Calculated properties

Formula & Symmetry & experiment & Theory & Result \\
\hline
Cs2RbBr3 & I4/mmm & - & SevenNet-l3i5 (machine-learned potential) & C$_{44}$ 1.12 GPa \\
B2 RuAl & Pm$\bar{3}$m & Poisson's ratio 0.28 (polycrystal, experimental column of Table 8) & DFT-PBEsol & C$_{44}$ 137.1 GPa; ν$_{VRH}$ 0.278; longitudinal sound speed in the polycrystalline material 6.822 km/s; transverse acoustic velocity v$_T$ in polycrystalline form 3.786 km/s; elastic Debye temperature θ$_D$ 531.5 K \\